First-principles data

Q: What does DFT (PBEsol) give for BaPbC4N4S4 (C2)?
A: The volume per atom is 19.7 Å3/atom.

Task: estimate the r2SCAN+SOC result for ordered Cd0.4Hg0.6Se (R3m).
Answer: volume per atom 29.1 Å3/atom

Q: What does WC give for LiHg2BSe4 (I-4) ((001) in-plane biaxial strain of -3%)?
A: The volume per atom is 22.2 Å3/atom.

Q: What does rVV10 give for ZrTa3Si4Te4 (I4mm) ((001) in-plane biaxial strain of +1.2%)?
A: The volume per atom is 22.4 Å3/atom.

Task: estimate the MACE-MPA-0 (machine-learned potential) result for NaGaTe2 (I-42d).
Answer: volume per atom 34.5 Å3/atom

Task: estimate the PET-MAD-S 1.6 (machine-learned potential) result for MgCd4S2Se3 (R3m).
Answer: volume per atom 26.8 Å3/atom

Task: estimate the r2SCAN meta-GGA result for ordered AgZnAl0.5Ga0.5S3 (P1).
Answer: volume per atom 20.8 Å3/atom

Task: estimate the DFT-LDA result for Ti2N2S (P-3m1).
Answer: volume per atom 11.6 Å3/atom

Q: What does DFT (PBEsol) give for Cd2HgZnSe4 (Cm) (-0.8% biaxial strain in the (001) plane)?
A: The volume per atom is 26.6 Å3/atom.

Task: estimate the HSE06 hybrid DFT result for IrN2 (P21/c) (-1.5% uniaxial strain along [100]).
Answer: volume per atom 8.9 Å3/atom

Q: What does DFT (PBEsol) give for BePbSb2 (I-42d)?
A: The volume per atom is 28.6 Å3/atom.

Q: What does rVV10 give for Hf2Sn3S4Se6 (P3m1)?
A: The volume per atom is 25.3 Å3/atom.

Task: estimate the r2SCAN meta-GGA result for ordered Cd0.25Hg0.5Zn0.25S (R3m).
Answer: volume per atom 24.2 Å3/atom

Task: estimate the r2SCAN meta-GGA result for Mg3Y6Cu2Ni (Cmmm) ((010) in-plane biaxial strain of +1%).
Answer: volume per atom 24.4 Å3/atom

Task: estimate the DFT (PBEsol) result for BaAg2SiSe4 (I222).
Answer: volume per atom 25.3 Å3/atom

Task: estimate the PET-MAD-S 1.6 (machine-learned potential) result for ordered Sn0.25Si0.75 (P-4m2).
Answer: volume per atom 23.5 Å3/atom

Q: What does HSE06 hybrid DFT give for Cu3Sn (I4/mmm)?
A: The volume per atom is 14.4 Å3/atom.
When Cu3Sn (Cmcm) is measured, the volume is 14.29 Å³/atom (293 K, diffraction).

Q: What does r2SCAN+rVV10 give for TiCoAgCu (P4mm)?
A: The volume per atom is 13.6 Å3/atom.

Q: What does DFT (PBEsol) give for YAuSi (P-6m2)?
A: The volume per atom is 19.7 Å3/atom.
As measured, YAuSi (P63mc) has a volume of 20.03 Å³/atom (diffraction).

Task: estimate the DFT (PBEsol) result for Y2OSeF2 (R-3m).
Answer: volume per atom 15.2 Å3/atom

Q: What does r2SCAN+D4+SOC give for ordered In0.4Ga0.2Al0.4As (R3m) (under 1 GPa pressure)?
A: The volume per atom is 24.4 Å3/atom.

Q: What does DFT-LDA give for HfNb2S6 (P-31m)?
A: The volume per atom is 18.5 Å3/atom.

Q: What does HISS give for Hg4S3Se (Cm)?
A: The volume per atom is 26.2 Å3/atom.

Q: What does LAK give for PdIn (R-3m)?
A: The volume per atom is 18.8 Å3/atom.